ZrNCl, free-standing 2D crystal, isotropic in-plane strain of +2.4% by PBEsol (remark: without LO-TO splitting) => highest-frequency Γ mode without LO–TO splitting 601 1/cm
β-Ag8SnSe6, strained +5.4% in shear between [010] and [001] by HSE06 (remark: doubtful: the step to a band edge, which was taken from another method's bands, may not hold here) => calculated smallest valence-to-conduction band gap at the same k-point 0.734 eV; vs observed: unstrained Ag8SnSe6 (Pmn21): band gap = 0.82 eV
chalcopyrite MgSiP2, -0.8% axial strain in the [001] direction by SCAN => hole effective mass mh* harmonically averaged over directions 0.366 mₑ, strain energy Es 0.175 meV per atom, axial stress under uniaxial loading (tensile positive) -0.330 GPa
TiSi5N8 (F-43m) by WC => average volume per atom 8.8 Å3/atom
orthorhombic SnGeSe2 (Pmn2_1, #31), (010)-plane biaxial strain: +1.6% by HSE06 => calculated smallest valence-to-conduction band gap at the same k-point 1.321 eV
trigonal CdBe5Se6 (P3m1, #156) by WC => hole effective mass mh* harmonically averaged over directions 0.517 mₑ
tetragonal Hf3ZrO8 (I-42m, #121), (100)-plane biaxial strain: +2.4% by PET-OMAD-S (machine-learned potential) => strain energy Es 14.63 meV per atom, direction-averaged in-plane stress σip (positive for tension) 8.371 GPa
hexagonal Zr6VTe2 (P-62m, #189) by MACE-MPA-0 (machine-learned potential) => E_f -0.45 eV per atom
orthorhombic NbMoN2 (Pmm2, #25), (001)-plane biaxial strain: -1.2% by PBEsol => average volume per atom 10.0 Å3/atom
tetragonal MnCoB2 (I-4m2, #119) by PET-OMat-S (machine-learned potential) (remark: without LO-TO splitting) => highest-frequency Γ mode without LO–TO splitting 738 1/cm
orthorhombic In5AlAs4P2 (Pmm2, #25) by HSE06 => calculated bandgap energy 0.99 eV
orthorhombic Eu6Si5C2 (Pmmn, #59) by PBE+U => average volume per atom 24.6 Å3/atom
SnSe, free-standing 2D crystal, isotropic in-plane strain of +2% by PBEsol => E_vac − E_VBM 4.50 eV
hexagonal CaY6Li (P-6m2, #187) by PBEsol => N(E) within ~0.2 eV of EF 1.938 states/eV per atom
CdI2-type HfS2, +1% axial strain in the [1-100] direction by PBE+D3(BJ) => lowest zone-center optical phonon frequency (negative if imaginary) 148.4 1/cm, one-third of the trace of the high-frequency dielectric tensor 8.926, static refractive index n(0) averaged over directions 2.988; vs observed: unstrained HfS2 (CdI2 type, P-3m1): electronic permittivity = 6.2 (in the basal plane, 298 K, infrared reflectance); unstrained HfS2 (P-3m1): refractive index = 2.49
WSeTe, sheet, +1% biaxial strain in its plane by r2SCAN+D3(BJ) (remark: without LO-TO splitting) => highest-frequency Γ mode without LO–TO splitting 281 1/cm
WMoCo2Al4 (Pmm2) by PBE (remark: not the ground state) => first-shell Co bond distance (max.) 2.943 Å
trigonal Cs2CuScCl6 (P-3m1, #164), with the lattice vectors of Cs2CuAlCl6 by PBE0 => calculated bandgap energy 4.36 eV
cubic K2TaNbO6 (Fm-3m, #225) by HSE06 => calculated bandgap energy 3.17 eV; vs observed: KTa0.5Nb0.5O3 (alloy): band gap = 3.6 eV
tetragonal TiSi3O8 (P-4m2, #115), +1% axial strain in the [001] direction by r2SCAN (remark: doubtful) => electron effective mass 3.69 mₑ
rhombohedral InGaTe2 (R3m, #160) by PBE+D3(BJ) => c44 12.51 GPa, Voigt-Reuss-Hill Poisson ratio ν_VRH 0.240
tetragonal K2HgO2 (I4/mmm, #139) by PBEsol => a 3.878 Å, unit-cell parameter c 13.86 Å, density ρ 4.952 g/cc, average nearest-neighbor distance ⟨dNN⟩ 2.225 Å, minimum first-shell distance around K 2.618 Å, first-shell K bond distance (max.) 2.769 Å; vs observed: a = 3.92, c = 13.974 Å (diffraction)
orthorhombic Sc6InN7 (Immm, #71), pressurized to 3 GPa by MACE-MPA-0 (machine-learned potential) => average volume per atom 11.5 Å3/atom
trigonal Ca2TiNbSe6 (P-3m1, #164) by PBEsol => average volume per atom 23.3 Å3/atom
orthorhombic Y2NBr3 (Ibam, #72), pressurized to 3 GPa by HSE06@PBE => calculated bandgap energy 4.21 eV
tetragonal Ba2SnTiO6 (P4/mmm, #123) by PBE => a 4.119 Å, unit-cell parameter c 8.197 Å, density ρ 6.414 g/cc, average nearest-neighbor distance ⟨dNN⟩ 2.192 Å
trigonal Si2CGe (P3m1, #156), (0001)-plane biaxial strain: -0.5% by GFN1-xTB (tight binding) => average volume per atom 16.4 Å3/atom
rhombohedral Cu2HfWO6 (R-3, #148) by PET-MAD-S 1.6 (machine-learned potential) (remark: without LO-TO splitting) => highest-frequency Γ mode without LO–TO splitting 807 1/cm
trigonal Hf3ZrNb2N6 (P3m1, #156), (0001)-plane biaxial strain: +2.4% by r2SCAN => average volume per atom 11.6 Å3/atom
wurtzite BeS (P6_3mc, #186), pressurized to 5 GPa by PBE => average volume per atom 13.8 Å3/atom
tetragonal SrRu2TiO6 (P4/mmm, #123) by PBEsol => calculated bandgap energy 0.00 eV
orthorhombic SiSn (Pmma, #51), (001)-plane biaxial strain: -2.4% by LDA => strain energy Es 9.838 meV per atom, direction-averaged in-plane stress σip (positive for tension) -2.783 GPa